Net moment: theory against experiment

### garnet-type Mn3Cr2Ge3O12
| source | value | notes |
|---|---|---|
| r2SCAN+U | 1.05 μB/atom | calculated |
| experiment | 0.51 μB | saturation moment per atom, garnet, extrapolated to 0 K; not saturated at 60 kOe |

### CrBe12 (I4/mmm)
| source | value | notes |
|---|---|---|
| DFT-PBEsol | 0.104 μB/atom | calculated |
| DFT-r2SCAN | 0.148 μB/atom | calculated |
| DFT-PBE | 0.117 μB/atom | calculated |
| experiment | 0.023 μB | saturation moment per atom, Mn12Th type |

### Mn4N (Pm-3m)
| source | value | notes |
|---|---|---|
| DFT-HSE06 | 2.661 μB/atom | calculated |
| DFT-r2SCAN | 2.802 μB/atom | calculated |
| DFT-PBEsol | 0.312 μB/atom | calculated |
| experiment | 0.194 μB | saturation moment per atom |
| experiment | 0.234 μB | saturation moment per atom, 4.2 K, ferromagnetic component, neutron diffraction |
| experiment | 0.228 μB | saturation moment per atom, fcc |

### GdPd3 (Pm-3m)
| source | value | notes |
|---|---|---|
| PBE0 | 1.77 μB/atom | calculated |
| DFT-r2SCAN | 0 μB/atom | calculated |
| DFT-PBEsol | 1.784 μB/atom | calculated |
| experiment | 1.75 μB | saturation moment per atom, cubic AuCu3 type, 1.8 K, isothermal magnetisation |